Compound	Space group	Functional	Result	expt.
Na2AlCrO4	Pmc2_1	DFT (PBE)	ρ 3.85 g/cm^3; energy relative to competing phases 64 meV/atom; cohesive energy per atom 4.95 eV per atom	-
PdPtAu2Zn4	P4/mmm	DFT (PBE)	heat of formation -0.37 eV per atom	-
KBaP5	Imm2	r2SCAN+rVV10	heat of formation -0.51 eV per atom	-
YScPd	Pnma	r2SCAN meta-GGA	calculated bandgap 0.00 eV	-
SO2	Aea2	rev-vdW-DF2	volume per atom 17.8 Å^3/atom	volume = 18.45 Å³/atom (143 K, diffraction)
copper germanium selenide	R3	r2SCAN meta-GGA	magnetization M 0.00 μB/atom	-
MnF4	I-42m	r2SCAN+U	site magnetic moment (max.) 2.35 Bohr magnetons; magnetization 0.00 T; E(lowest non-FM order) − E(FM) -4 meV per magnetic atom	-
Ca2VO3I	P2_1/m	r2SCAN meta-GGA	ρ 4.22 g/cm^3; cohesive energy per atom 5.35 eV per atom; D(EF) 0.156 per eV per atom	-
bismuth manganese trioxide	C2/c	r2SCAN+U+rVV10	site magnetic moment (max.) 3.41 Bohr magnetons; magnetization 0.76 T	saturation moment per atom = 0.784 μB (monoclinic distorted perovskite, magnetization); BiMnO3 (monoclinic perovskite, C2): ordered moment = 3.2 μB (for Mn, 20 K, neutron powder diffraction)
TeBr2Cl2	I-42m	r2SCAN+rVV10	volume per atom 31.6 Å^3/atom	-
TiPdSi	Pnma	r2SCAN meta-GGA	bulk modulus B 179 GPa	-
CaBe(CO3)2	C2	an optimally tuned hybrid	calculated bandgap 9.65 eV	-
WMnB	P4/m	r2SCAN meta-GGA	ρ 12.45 g/cm^3; energy relative to competing phases 128 meV/atom; cohesive energy per atom 6.03 eV per atom; D(EF) 0.47 per eV per atom	-
double perovskite Ba2MgTeO6	-	HSE06 hybrid DFT	calculated bandgap 4.09 eV	-
NaF	P63/mmc	DFT (PBE)	calculated bandgap 5.50 eV	NaF (Fm-3m): band gap = 11.5 eV
CsNaLu2O4	R-3m	HSE06 hybrid DFT	calculated bandgap 4.04 eV	-
TaFeAs	Pnma	DFT (PBE)	ρ 12.35 g/cm^3; energy relative to competing phases -24 meV/atom; cohesive energy per atom 5.73 eV per atom; D(EF) 0.30 per eV per atom	-
CsPaSe3	Pm-3m	r2SCAN+rVV10	magnetization M 0.00 μB/atom	-
La2YO4F	R-3m	HSE06 hybrid DFT	calculated bandgap 5.22 eV	-
Rb2FePdF6	I4/mmm	r2SCAN+U	site magnetic moment (max.) 3.37 Bohr magnetons; magnetization 0.15 T	-
rubidium indium selenide	I4/mcm	r2SCAN+rVV10	heat of formation -1.11 eV per atom	-
Ga2BiSb	R3m	DFT (PBE)	heat of formation -0.07 eV per atom	-
YAcOs4P4	P4/mmm	r2SCAN meta-GGA	magnetization M 0.00 μB/atom	-
Mg4P2Te	R-3m	HSE06 hybrid DFT	calculated bandgap 1.72 eV	-
KMn2P2	I4/mmm	HSE06 hybrid DFT	magnetization M 0.00 μB/atom	-
V2O3(OH)	P2_1	r2SCAN+U+rVV10	magnetization M 0.43 μB/atom	-
Cs2TlGaF6	P-3m1	r2SCAN meta-GGA	magnetization M 0.00 μB/atom	-
Mn3Ti5O12	P1	r2SCAN+U	ρ 4.58 g/cm^3; energy relative to competing phases 31 meV/atom	-
FeTiO3	Cc	r2SCANh	calculated min. direct gap 1.68 eV; ρ 4.89 g/cm^3	FeTiO3 (ilmenite, R-3): density = 4.786 g/cm³ (298 K, X-ray cell volume)
CuMn2SbO6	R3	r2SCAN meta-GGA	volume per atom 11.1 Å^3/atom	-
RbLiSb2O6	R-3	r2SCAN+rVV10	volume per atom 13.7 Å^3/atom	-
Ca3Fe4TiO12	Cm	r2SCAN meta-GGA	ρ 4.59 g/cm^3; energy relative to competing phases 82 meV/atom; cohesive energy per atom 5.52 eV per atom; D(EF) 0.08 per eV per atom	-